- Bi2Ge2S5 (P-3m1): HSE06+SOC intrinsic electrical conductivity in the a direction divided by the relaxation time at 300 K 1.5e-05 ×10¹⁸ per Ω m s, intrinsic electrical conductivity in the a direction divided by the relaxation time at 600 K 0.018 ×10¹⁸ per Ω m s, intrinsic electrical conductivity in the a direction divided by the relaxation time at 900 K 0.25 ×10¹⁸ per Ω m s, undoped electrical conductivity over relaxation time along the c axis at 300 K 1.2e-05 ×10¹⁸ per Ω m s, undoped electrical conductivity over relaxation time along the c axis at 600 K 0.011 ×10¹⁸ per Ω m s, undoped electrical conductivity over relaxation time along the c axis at 900 K 0.11 ×10¹⁸ per Ω m s
- BaAs2O6 (C2/c), holes: HSE06+SOC thermopower at 600 K for a doping level of 1e+18 cm⁻³ 725 μV/K, thermopower at 600 K for a doping level of 1e+19 cm⁻³ 527 μV/K, thermopower at 600 K for a doping level of 1e+20 cm⁻³ 329 μV/K, thermopower at 600 K for a doping level of 1e+21 cm⁻³ 136 μV/K
- α-zinc(II) chloride: r2SCAN+rVV10 mean atomic volume 24.0 Å³ per atom [expt.: ZnCl2 (P21/c): volume = 25.10 Å³/atom (diffraction)]
- Pt5AgSi (P4/mmm): DFT (r2SCAN) max. phonon frequency 377 cm^-1, mean vibrational frequency 142 cm^-1, Debye temperature from the mean phonon frequency 273 K, largest gap in the vibrational density of states (VDOS) 121 cm^-1, energy of zero-point lattice vibrations 26.5 meV atom⁻¹, heat capacity per unit mass at constant volume and 298 K 0.149 J/(g K)
- 1T-ZrS2 (P-3m1): r2SCAN+SOC (remark: The undoped crystal's own electrons and holes change the coefficient by 10 μV/K or more up to 10¹⁸ per cm³ at 900 K, and the second set's often at heavier doping and lower temperature too. Those values hang on the gap, and on giving electrons and holes the same relaxation time. r2SCAN usually makes a gap too narrow. HSE06 gives these bands a gap of 1.66 eV) intrinsic carrier density at 600 K 2.9e+15 cm⁻³, intrinsic carrier density at 900 K 2.3e+17 cm⁻³
- Cu3SbSe4 (I-42m): PBEsol+SOC plasma energy ħω_p along a 2.4 eV, Drude plasma energy ħω_p in the c direction 1.9 eV
- monoclinic indium(II) selenide: r2SCAN+rVV10 rms vibrational amplitude of In in the a direction at 298 K 0.094 Å, square root of the b-axis mean-square displacement of In at 298 K 0.118 Å, u_rms,∥c(In, 298 K) 0.150 Å, rms vibrational amplitude of Se in the a direction at 298 K 0.116 Å, square root of the b-axis mean-square displacement of Se at 298 K 0.109 Å, u_rms,∥c(Se, 298 K) 0.126 Å
- CaLu2O4 (Fd-3m), electrons: r2SCAN+SOC thermopower at 300 K for a doping level of 1e+18 cm⁻³ -380 μV/K, thermopower at 300 K for a doping level of 1e+19 cm⁻³ -192 μV/K, thermopower at 300 K for a doping level of 1e+20 cm⁻³ -58 μV/K
- CdZnTe2 (Cm), at 300 K: r2SCAN+rVV10 median mean free path Λ of thermal energy carriers 78 nm, median phonon group velocity (heat-carrying modes) 1.6 km/s, median phonon scattering time for heat-carrying modes 50 ps
- VSn2 (Fddd): DFT (r2SCAN) D(EF) with spin-orbit interaction 0.47 per eV per atom
- Li(NH3)I (Cmc21), holes: r2SCAN+SOC thermopower at 900 K for a doping level of 1e+18 cm⁻³ 773 μV/K, thermopower at 900 K for a doping level of 1e+19 cm⁻³ 575 μV/K, thermopower at 900 K for a doping level of 1e+20 cm⁻³ 377 μV/K, thermopower at 900 K for a doping level of 1e+21 cm⁻³ 187 μV/K
- Ba3SrMg2Te2O12 (R3m): DFT (r2SCAN) static dielectric constant 15.7